Hartree-Fock predicts that Sn₂Pb₄SeTe₅ in P3m1 has a theoretical direct gap E_g,dir of 4.586 eV.
HSE06 predicts that ordered Cs₀.₂₅K₀.₇₅H in I4/mmm (under an applied pressure of 1.5 GPa) has a theoretical direct gap E_g,dir of 3.420 eV.
HSE06 gives ordered In₀.₈Ga₀.₂N in Imm2 a theoretical direct gap E_g,dir of 0.807 eV. In experiments on In0.8Ga0.2N (alloy, P63mc), the band gap is 0.98 eV (film, 10 K, photoluminescence).
PBEsol predicts that rubidium tantalate in Pm3̄m has a theoretical direct gap E_g,dir of 2.459 eV.
HSE12 gives ordered Sn₀.₅Ge₀.₅O in P4mm ((001)-plane biaxial strain: -3%) a theoretical direct gap E_g,dir of 3.008 eV.
MGGAC predicts that LaO₂ in C2/m has a theoretical direct gap E_g,dir of 4.313 eV.
WC predicts that AgY₂NaSe₄ in P2/m has a theoretical direct gap E_g,dir of 1.899 eV.
r2SCAN0 gives gallium monosulfide in R3m a theoretical direct gap E_g,dir of 3.715 eV. When GaS (hexagonal, P63/mmc) is measured, the smallest direct gap is 3.05 eV.
PBEsol+U gives Cs3RbCu2P2 in Pm a theoretical direct gap E_g,dir of 1.252 eV.
GW (G0W0@HSE06) predicts that CsAgSnCl6 in P312 has a theoretical direct gap E_g,dir of 4.920 eV.
PBEsol predicts that Li3AgSi2O6 in P21 has a theoretical direct gap E_g,dir of 2.270 eV.
HSE06 predicts that scheelite-type CaMoO4 in I41/a (+3% biaxial strain in the (110) plane, other dimensions held) has a theoretical direct gap E_g,dir of 4.861 eV. Experiment gives unstrained CaMoO4 (tetragonal scheelite, I41/a) a band gap of 4.5 eV (single crystal, optical absorption).
PBEsol predicts that In₃Na₃SeS₅ in P31m (under an applied pressure of 1 GPa) has a theoretical direct gap E_g,dir of 1.901 eV.
LDA gives Al₄P₂AsSb in R3m a theoretical direct gap E_g,dir of 0.703 eV.
HSE06 predicts that PbIrScMg in F4̄3m has a theoretical direct gap E_g,dir of 0.668 eV.
HSE06 predicts that MgAgBO₃ in P1̄ has a theoretical direct gap E_g,dir of 3.195 eV.
HSE06 predicts that SrSbNO₂ in Ima2 has a theoretical direct gap E_g,dir of 1.556 eV.
HSE06 predicts that Ga₃InP₃As in R3m has a theoretical direct gap E_g,dir of 1.603 eV.
HISS+SOC gives Sn3Si5 in R3m a theoretical direct gap E_g,dir of 0.668 eV.
WC gives Ga₅NP₄ in I4̄ (fixed Al₅NP₄ cell) a theoretical direct gap E_g,dir of 1.456 eV.
DD-r2SCANH+SOC gives barium hexafluorostannate in Fm3̄m ((001)-plane biaxial strain: -0.8%) a theoretical direct gap E_g,dir of 12.90 eV.
HSE06 predicts that GaPSSe₃ in P1 (fixed AlPSSe₃ cell) has a theoretical direct gap E_g,dir of 2.977 eV.
HSE06 gives Zn₃CdSeTe₃ in Amm2 ((010)-plane biaxial strain: -0.5%) a theoretical direct gap E_g,dir of 1.839 eV.
SG4 predicts that Pb₂Cs₂I₂Cl₃Br in Amm2 ([100], [001] shear strain component = +5.4%) has a theoretical direct gap E_g,dir of 1.637 eV.